Simulation summary

[r²SCAN] NdCoAl4 (space group Pmma): formation energy = -0.5 eV/atom
[band alignment in G0W0 (on r2SCAN's bands)] ReSbO6 (space group R-3), (01-12) slab: IP (G0W0) = 9.02 eV, G0W0 electron affinity of the most stable surface = 5.99 eV
[PBE] Ti/BeTe stack on (110) silicon (BeTe thickness: 3 atomic layers): electron Schottky barrier = 0.874 eV, interfacial separation energy = 0.694 J/m^2
[PBE] NbN/(AlN)_13/GaN stack with ε = +0% and In at channel plane 4 (remark: planes in order from the GaN): 2DEG sheet density = 33.7 10¹²/cm², average potential barrier height = 1.56 eV, minimum nitride-plane buckling Δz_min = 0.57 Å, depth of the confined electron gas = 7.72 Å, subband spacing = 0.999 eV
[NEVPT2] AlMoReO8 (space group P3m1): ⁴A2→⁴T2 transition energy of Cr³⁺ = 1.94 eV, Cr(III) ⁴T1(F) vertical excitation energy = 2.93 eV
[PBEsol] Zr3Cu2As2Te2 (space group P-3m1): net magnetic moment μ = 0.0 μ_B/atom
[HSE06+D3] Hg2P2Se6 (space group C2/c): average volume per atom = 24 Å³/atom; vs experiment: volume 25.06 Å³/atom (diffraction)
[r²SCAN] Sc2Hf (space group P-6m2): average volume per atom = 23 Å³/atom
[HSE (33% exact exchange) defect energies in mass action] GaAs co-doped with 10^20.7 cm⁻³ Be and 10^18.2 cm⁻³ Te and grown at 900 °C with an anion share of 0.77 (remark: in holes, at the solubility limit): log10 doping limit (cm⁻³) = 19.76
[r²SCAN] KAu(IO3)4 (space group P-1): ρ = 5.32 g cm⁻³, decomposition energy (negative if stable) = 37 meV atom⁻¹, cohesive energy = 2.83 eV/atom
[r²SCAN] KMoO2(PO4) (space group Fddd): ρ = 3.26 g cm⁻³, decomposition energy (negative if stable) = -4 meV atom⁻¹, cohesive energy = 5.31 eV/atom
[HSE06] ZnGaPS (space group R3m): calculated smallest valence-to-conduction band separation at the same k-point = 2.90 eV
[PBE] Re2B (space group I4/mcm): average volume per atom = 12 Å³/atom
[band alignment in G0W0 (on r2SCAN's bands)] Ag2PdTiO6 (space group C2/m), (001) slab: IP (G0W0) = 7.40 eV, G0W0 electron affinity of the most stable surface = 6.17 eV
[r2SCAN+rVV10] Hf2Ge3Te (space group Cmcm): ρ = 9.61 g cm⁻³, decomposition energy (negative if stable) = -2 meV atom⁻¹, cohesive energy = 5.33 eV/atom, DOS at the Fermi level = 0.21 per eV per atom
[r²SCAN] cesium tetrafluoroaluminate (space group P-62m): calculated band gap = 8.1 eV